cubic Ni4 Sc1 Zn1 in F-43m was studied in SevenNet-l3i5 (machine-learned potential), where its volume equals 12.9 Å³/atom.

Within rVV10, C6H10N2O4 in Ibam (at 3 GPa) is found to have a volume of 7.3 Å³/atom. Experimentally, C6H10N2O4 (Ibam) at ambient pressure has a volume of 8.17 Å³/atom (293 K, diffraction).